Calculated properties

copper manganese aluminum telluride Cu<sub>6</sub>Mn<sub>13</sub>Al<sub>5</sub>Te<sub>24</sub> in #21 | r2SCAN+rVV10 | volume 29 Å³ per atom
LiSn2N3 in Cmc21 | DFT-r2SCAN | volume 14 Å³ per atom
sodium nickel oxide NaNi<sub>2</sub>O<sub>4</sub> in #10 | r2SCAN+U | shear modulus 43 GPa | Young's modulus 113 GPa
magnesium indium aluminum sulfide MgInAlS<sub>4</sub> in #74, bands: hse06, direction: fastest, kelvin: 300, field: 100, length: 50 | ensemble Monte Carlo (on r2SCAN's valleys corrected by HSE06) | mean velocity of electrons over their first 50 nm at 100 kV/cm 2.29 10⁷ cm/s | electron mobility along the field by Monte Carlo 540 cm²/(V s)
hafnium oxide HfO<sub>2</sub> in #7 | PBE0 | volume 11 Å³ per atom [observed: HfO2 (P21/c): volume 11.53 Å³/atom (diffraction)]
Zn2InPSe2 in P3m1 | r2SCAN+rVV10 | net magnetic moment 0.0 μB per atom
PbThMo<sub>10</sub>Re<sub>2</sub>Se<sub>4</sub>S<sub>12</sub> in #2 | DFT-r2SCAN | density 7.12 g/cm³ | energy above competing phases 30 meV/atom | cohesive energy 5.07 eV/atom
strontium titanium vanadium oxide Sr<sub>2</sub>TiVO<sub>6</sub> in #139 | r2SCAN+U | density 5.24 g/cm³ | energy above competing phases 7 meV/atom
Mg<sub>3</sub>CdPo<sub>4</sub> in #121 | r2SCAN+rVV10 | volume 37 Å³ per atom
Hf<sub>2</sub>TiNb<sub>3</sub>O<sub>9</sub>N<sub>3</sub> in #4 | DFT-HSE06 | calculated band gap 3.6 eV
potassium cadmium gallium arsenide KCdGaAs<sub>2</sub> in #62, (1 0 0) surface | r2SCAN+rVV10 | surface energy 0.6 J/m²
intermetallic CaPd<sub>2</sub>In in #225 | DFT-r2SCAN | shear modulus 25 GPa | Young's modulus 68 GPa
lithium barium carbide LiBaC<sub>12</sub> in #191, spin-orbit: if heavy | linear response in r2SCAN | electron-phonon coupling λ 0.39
PON in P41 | DFT-r2SCAN | mean linear thermal expansion at 300 K in the full quasi-harmonic approximation by r2SCAN 5.9 10⁻⁶/K | share of the positive part of the expansion at 300 K that modes with a negative Grüneisen parameter cancel, by r2SCAN 0.00 %
cobalt nickel phosphide CoNi<sub>3</sub>P<sub>8</sub> in #148 | anisotropic Eliashberg theory in PBEsol | superconducting temperature by anisotropic Eliashberg theory 1.0 K
TaNbNi6 in Pmm2, (012) surface, no spin | DFT-r2SCAN | surface energy 2.6 J/m²
hafnium titanium telluride Hf<sub>2</sub>TiTe<sub>2</sub> in #139 | a learned potential, on a structure that the potential relaxed and DFT didn't | volume by a learned potential, on a structure that it relaxed and DFT didn't 23.71 Å³ per atom | formation energy by a learned potential, on a structure that it relaxed and DFT didn't -0.696 eV per atom | energy above rivals by a learned potential, on a structure that it relaxed and DFT didn't 24 meV per atom
Hf<sub>2</sub>CPo in #194 | DFT-r2SCAN | bulk modulus 138 GPa
cobalt nickel phosphide CoNiP<sub>4</sub> in #18 | DFT-PBEsol | density 5.10 g/cm³ | energy above competing phases 34 meV/atom | states at Fermi level 0.19 per eV per atom
intermetallic Na<sub>7</sub>Ca<sub>2</sub>Pd in #63, (1 0 1) surface | DFT-r2SCAN | work function 2.9 eV
tantalum vanadium antimonide TaVSb<sub>4</sub> in #8 | DFT-r2SCAN | calculated band gap 0.0 eV
magnesium mercury selenide MgHgSe<sub>2</sub> in #122, temperature: 300 | Boltzmann equation in PET-MAD, on a structure that the potential relaxed and DFT didn't | share of the lattice thermal conductivity that is tunnelling between modes at 300 K by the Boltzmann equation in a learned potential 14.47 % | share of the heat-carrying phonons' scattering that is by four-phonon collisions at 300 K by the Boltzmann equation in a learned potential 28.0 % | free path beyond which half of the heat is carried at 300 K by the Boltzmann equation in a learned potential 18.2 nm | lattice thermal conductivity along a at 300 K by the Boltzmann equation in a learned potential 0.74 W/(m K) | lattice thermal conductivity along b at 300 K by the Boltzmann equation in a learned potential 0.74 W/(m K) | lattice thermal conductivity along c at 300 K by the Boltzmann equation in a learned potential 0.74 W/(m K)
tantalum rhenium telluride TaReTe in #216 | DFT-r2SCAN | formation energy 0.1 eV per atom
intermetallic Mg<sub>6</sub>AgZn<sub>3</sub> in #186 | DFT-r2SCAN | shear modulus 22 GPa | Young's modulus 59 GPa